Calculated properties

When trigonal Al1 In1 N3 Y1 (space group P3m1) is calculated with GGA-PBEsol, the computed minimum direct band gap is 1.910 eV.
We ran GGA-PBE on orthorhombic Ge2 Sn1 (space group Pnnm) and found that its formation energy per atom is 0.28 eV atom⁻¹.
We ran LAK on tetragonal Pb1 Se6 Sn2 Sr1 (space group P4/mmm) (in the BaPbSn2Se6 lattice) and found that its computed energy band gap is 0.00 eV.
When hexagonal CdTe (space group P63mc) (+1% uniaxial strain parallel to [1-100]) is calculated with PET-OMat-S+D3(BJ) (machine-learned potential) (remark: without LO-TO splitting), the highest optical phonon frequency at Γ is 147 cm⁻¹. Experiment gives unstrained CdTe (F-43m) a highest zone-centre phonon of 141 cm⁻¹ (Raman scattering).
When tetragonal Ca1 Ge2 Y2 (space group P4/mbm) is calculated with PET-OMat-S (machine-learned potential) (remark: without LO-TO splitting), the highest optical phonon frequency at Γ is 218 cm⁻¹.
We ran GGA-PBEsol on tetragonal Ag1 Al2 Co1 (space group P4mm) (in the CoCuAl2 lattice) and found that its magnetic moment per atom is 0.16 μB per atom.
When zinc-blende HgS is calculated with GGA-PBE, the G_VRH is 15.46 GPa, the polycrystalline Young's modulus (Hill) is 42.12 GPa, the elastic constant C11 is 61.43 GPa, the elastic constant C12 is 45.43 GPa, the elastic constant C44 is 23.99 GPa and the VRH Poisson's ratio is 0.362. When it is measured, the C11 is 81.3 GPa (cubic), the C12 is 62.2 GPa (cubic) and the C44 is 26.4 GPa (β, 300 K).
We ran r2SCAN+rVV10 on clausthalite (PbSe) (remark: without LO-TO splitting) and found that its highest optical phonon frequency at Γ is 53 cm⁻¹. Experimentally, it has a zone-centre TO phonon of 44 cm⁻¹ (NaCl type, 77 K).
When NiCu (space group Cmmm) (at 9 GPa) is calculated with WC, the mean magnitude of the group velocity on the Fermi surface is 3.378 10⁵ m/s.
We ran GGA-PBE on rhombohedral O3 Y2 (space group R-3c) ((0001) biaxial strain, ε = +1.5%) and found that its unit-cell edge length a is 5.891 Å, its lattice parameter c is 14.97 Å, its mass per unit volume is 5.001 g/cc, its mean NN distance is 2.265 Å, its distance from oxygen to the closest atom in its first coordination shell is 2.265 Å and its maximum first-shell bond length around oxygen is 2.373 Å. When unstrained O3 Y2 (Ia-3) is measured, the density is 5.033 g/cm³ (theoretical (fully dense) density).
We ran GGA-PBEsol on Ca3Au3SbPAs (space group P-6) (remark: doubtful) and found that its DOS near EF (about ±0.2 eV) is 0.069 states/eV per atom.
We ran MEAM (force field) on tetragonal Ni3 Pd1 (space group P4/mmm) (-2.4% uniaxial strain parallel to [110]) and found that its V/N is 12.0 Å³ per atom.
When rhombohedral SbI3 (pressure: 2 GPa) is calculated with PBE+D3(BJ), the V/N is 36.2 Å³ per atom. Measurements on SbI3 (R-3) at ambient pressure find a volume of 42.20 Å³/atom (diffraction).
When Sr2SnTiO6 (space group P4/mmm) is calculated with revPBE, the computed minimum direct band gap is 2.302 eV.
We ran DFT-LDA on orthorhombic Ba1 O6 Pb1 Sn2 (space group Pmm2) and found that its V/N is 13.5 Å³ per atom.
When tetragonal Bi2 Cl2 O1 Se1 (space group P-4m2) (in the Bi2OSCl2 lattice) is calculated with GGA-PBEsol (remark: without LO-TO splitting), the highest optical phonon frequency at Γ is 263 cm⁻¹.
We ran r²SCAN on orthorhombic Si4 Ti1 W1 (space group Cmme) and found that its DOS near EF (about ±0.4 eV) is 0.309 states/eV per atom.
We ran GGA-PBE on rhombohedral BaTiO3 (space group R3m) (-1.6% uniaxial strain parallel to [0001]) and found that its energy relative to the unstrained structure is 2.326 meV atom⁻¹ and its uniaxial stress (tension positive) is -3.347 GPa.
We ran r²SCAN on ZnTe (space group F-43m) and found that its K0 is 50 GPa. Measurements on it find a bulk modulus of 51 GPa (cubic ZnS type, mean cation polyhedral modulus, equals crystal's by symmetry).
We ran SevenNet-l3i5 (machine-learned potential) on PdPtGaAl (space group P4mm) (remark: doubtful: it relaxed to a cell whose proportions differ from the given one's by over 8%) and found that its elastic constant C44 is 15.35 GPa and its VRH Poisson's ratio is 0.455.
We ran PBE0@PBE on hexagonal In1 S1 (space group P-6m2) (in the InSe lattice) and found that its computed energy band gap is 1.70 eV. As measured, unstrained In1 S1 (β, orthorhombic, Pnnm) has a band gap of 2.07 eV (indirect).
When trigonal Co2 Cu2 Ni1 (space group P3m1) (-1.5% uniaxial strain parallel to [0001]) is calculated with GGA-PBEsol, the unit-cell edge length a is 2.482 Å, the lattice parameter c is 19.99 Å, the mass per unit volume is 9.458 g/cc, the mean NN distance is 2.434 Å, the distance from nickel to the closest atom in its first coordination shell is 2.399 Å and the maximum first-shell bond length around nickel is 2.482 Å.
When orthorhombic Mn1 Pt1 Te2 (space group Pmma) (ε = +2% along [100], all other strain components zero) is calculated with HSE, the maximum local spin moment is 4.206 μ_B.
We ran PBE+D3(BJ) on Ga4Se3S (space group R3m) and found that its me* is 0.13 m₀.
We ran GGA-PBE on tetragonal Co2 Fe3 Ni1 (space group P4/mmm) and found that its unit-cell edge length a is 2.866 Å, its lattice parameter c is 8.406 Å, its mass per unit volume is 8.276 g/cc, its mean NN distance is 2.457 Å, its distance from cobalt to the closest atom in its first coordination shell is 2.451 Å and its maximum first-shell bond length around cobalt is 2.866 Å.
When orthorhombic Ba2 O6 Pb1 Ti1 (space group Amm2) ((001) biaxial strain, ε = -1.5%) is calculated with r²SCAN (remark: doubtful), the hole conductivity effective mass (directional harmonic mean) is 0.605 m₀.
When hexagonal Mg1 S1 (space group P63mc) is calculated with MACE-MPA-0+D3(BJ) (machine-learned potential) (remark: without LO-TO splitting), the highest optical phonon frequency at Γ is 413 cm⁻¹. In the lab, Mg1 S1 (Fm-3m) shows a highest zone-centre phonon of 240 cm⁻¹ (infrared spectroscopy).
We ran GGA-PBEsol on LuCoC2 (space group Amm2) and found that its DOS near EF (about ±0.2 eV) is 0.403 states/eV per atom and its mean magnitude of the group velocity on the Fermi surface is 2.528 10⁵ m/s.
When rhombohedral Cd1 O3 Ti1 (space group R-3c) is calculated with GGA-PBEsol, the formation energy per atom is -2.31 eV atom⁻¹. In experiments on Cd1 O3 Ti1 (α), the formation enthalpy is -294.42 kcal/mol (298 K).
We ran GGA-PBE on tetragonal Cd1 Cl6 Hg1 K2 (space group P4/mmm) and found that its me* is 0.21 m₀.
We ran EAM (force field) on orthorhombic Ta2 W3 (space group Fmmm) (ε = +2% along [100], all other strain components zero) and found that its energy relative to the unstrained structure is 7.644 meV atom⁻¹ and its uniaxial stress (tension positive) is 7.198 GPa.
When tetradymite-type Sb2SeTe2 (space group R-3m) (+1.6% biaxial strain in the (0001) plane) is calculated with PET-OMAD-S+D3(BJ) (machine-learned potential), the energy relative to the unstrained structure is 1.935 meV atom⁻¹ and the average of the two in-plane principal stresses (tension taken as positive) is 0.705 GPa.